Simulation summary

CuYAs in P6$_3$/mmc | optB88-vdW | cell volume per atom 19.4 Å³/atom
PbGe$_5$ in Imm2 | rSCAN | cell volume per atom 25.8 Å³/atom
AlTi5 in P-6m2, at 10 GPa | EAM (force field) | cell volume per atom 16.3 Å³/atom
ilmenite-type magnesium titanate, -1.5% uniaxial strain along [0001] | rigid-ion Morse (force field) | cell volume per atom 10.5 Å³/atom; vs measured: unstrained MgTiO3 (R-3): volume 10.25 Å³/atom (diffraction)
AlWZrC in P-3m1 | MACE-MPA-0 (machine-learned potential) | cell volume per atom 15.1 Å³/atom
PbSnAlLiO$_6$ in R3 | r2SCAN | cell volume per atom 11.1 Å³/atom
Ga$_2$PdLaSi in Imm2 | vdW-DF3-opt2 | cell volume per atom 18.9 Å³/atom
CdCa$_3$F$_8$ in Pm-3m | PET-OMAD-S (machine-learned potential) | cell volume per atom 13.2 Å³/atom
Be$_2$Ge$_2$P$_3$Sb in C2 | PBEsol | cell volume per atom 18.9 Å³/atom
CuNa$_2$AsTe$_4$ in I-42m | WC | cell volume per atom 32.8 Å³/atom
PbSn$_3$Mo$_4$O$_{16}$ in R3 | PET-OMAD-S (machine-learned potential) | cell volume per atom 16.3 Å³/atom
Al$_4$P$_2$AsSb in Amm2 | r2SCAN | cell volume per atom 23.1 Å³/atom
Zn$_2$KBSe$_3$Cl$_2$ in R32 | r2SCAN | cell volume per atom 26.5 Å³/atom
Mo$_7$Ta in P4/mmm | HSE06 | cell volume per atom 15.7 Å³/atom
CGe$_4$Si in P3m1 | MS2 | cell volume per atom 18.9 Å³/atom
Zn$_2$NaKAs$_2$ in P-3m1 | PET-OMat-S (machine-learned potential) | cell volume per atom 25.1 Å³/atom
Cd$_3$Se$_2$Te in P3m1 | rSCAN | cell volume per atom 31.0 Å³/atom
ordered MgS$_{0.5}$Se$_{0.5}$ in R-3m, +0.5% biaxial strain in the (0001) plane | optB88-vdW | cell volume per atom 19.7 Å³/atom
CaMgBiH in P4/nmm | PBEsol | cell volume per atom 21.3 Å³/atom
Al$_4$CuNi$_2$ in I4/mmm | HSE06 | cell volume per atom 13.5 Å³/atom
Cu$_2$Si in Immm | PET-OMAD-S (machine-learned potential) | cell volume per atom 11.9 Å³/atom
Ru$_3$HfB in Pm-3m | MACE-MPA-0 (machine-learned potential) | cell volume per atom 13.9 Å³/atom
NiRhCoAl in Pmmm | r2SCAN (remark: doubtful) | cell volume per atom 12.3 Å³/atom
RbCs$_3$TeHI in I4mm | PET-MAD-S 1.6+D3(BJ) (machine-learned potential) | cell volume per atom 44.4 Å³/atom